First-principles data

At the PET-OMATPES, in a cluster expansion on structures that the potential relaxed and DFT didn't level, trigonal GeO6PdTe (P312, trigonal) (pair: Ge Te) shows an order–disorder Tc (MLIP cluster expansion) of 2495 K, an onset temperature of the fully disordered phase (ML-potential cluster expansion) of 2681 K, an antisite fraction at 1000 K from an MLIP-based cluster expansion of 0.0 % and an E_ord (MLIP-CE) of 62 meV/atom.
According to r2SCAN+U, LuFe2HfO6 (P21/m) has a magnetic moment per atom of 0.00 μB per atom.
At the DFT-r2SCAN level, tetragonal Cu2P3SiSr (P42/mmc, tetragonal) shows a magnetic moment per atom of 0.00 μB per atom.
According to DFT-r2SCAN, RbNa7Co2O6 (C2/m) has a cell volume per atom of 15.5 Å³/atom. As measured, it has a volume of 15.90 Å³/atom (diffraction).
At the DFT-HSE06 level, CsRbV2H6 (P-6m2) shows a calculated VBM–CBM gap of 3.62 eV.
At the DFT-r2SCAN level, monoclinic CaFe2O2S2 (C2/c, monoclinic) shows a theoretical density of 3.07 g/cm3, an energy relative to competing phases of 26 meV/atom and a cohesive energy of the solid of 4.89 eV per atom.
At the r2SCAN+U level, cubic AlCoLa2O6 (Fm-3m, cubic) shows a calculated VBM–CBM gap of 2.66 eV.
According to DFT-r2SCAN, orthorhombic BaHgS2 (Pmc21, orthorhombic) has a magnetic moment per atom of 0.00 μB per atom.
At the DFT-r2SCAN level, rhombohedral BrEu2P (R-3m, rhombohedral) shows a calculated VBM–CBM gap of 0.00 eV.
At the DFT-HSE06 level, defect stannite HgIn2Te4 shows a calculated minimum direct band gap of 1.18 eV. Measurements on it find a band gap of 0.9 eV (defect stannite, single crystal, 300 K, direct, E perpendicular to c, electroreflectance).
According to DFT-HSE06, monoclinic niobium oxide trifluoride (C2, monoclinic) has a calculated minimum direct band gap of 5.70 eV.
At the DFT-HSE06 level, orthorhombic MgS2Zn (Pna21, orthorhombic) shows a heat of formation of -1.27 eV per atom.
At the DFT-r2SCAN level, HfO2 (R-3) shows a magnetic moment per atom of 0.00 μB per atom.
At the DFT-PBE level, U2Rh2Sn (P4/mbm) shows a maximum atomic magnetic moment μ_max of 1.48 Bohr magnetons, a magnetisation μ0M of 0.00 T, a magnitude of the spin polarisation P at the Fermi energy of 0.0 % and an energy gain of the FM state over the most stable alternative spin configuration of -7 meV per magnetic atom. When it is measured, the ordered moment is 0.5 μB (single crystal, for U, single-crystal neutron diffraction).
According to DFT-r2SCAN, cubic MnMo (Pm-3m, cubic) has a cell volume per atom of 14.2 Å³/atom.
According to DFT-r2SCAN, Ti2Co4GeAs (P4/mmm) has a magnetic moment per atom of 0.62 μB per atom.